DFT-r2SCAN run on potassium fluoroboratoberyllate [R3̄c] finished: calculated band gap = 6.94 eV; vs expt.: KBe2(BO3)F2 (R32): optical gap = 8.43 eV (UV absorption edge)